DFT results

## VZr2 (space group P6/mmm)
SevenNet-0 (machine-learned potential) results
volume: 20 Å³/atom

## Pb2ScNbO6 (space group P4/mmm)
r²SCAN+rVV10 results
volume: 13 Å³/atom

## LaScRu (space group P4/nmm)
HSE12 results
volume: 23 Å³/atom

## spinel CdIn2O4 (space group Fd-3m), -2.4% biaxial strain in the (111) plane
r²SCAN+rVV10 results
volume: 13 Å³/atom
lab value: unstrained CdIn2O4 (Fd-3m): volume = 13.75 Å³/atom (diffraction)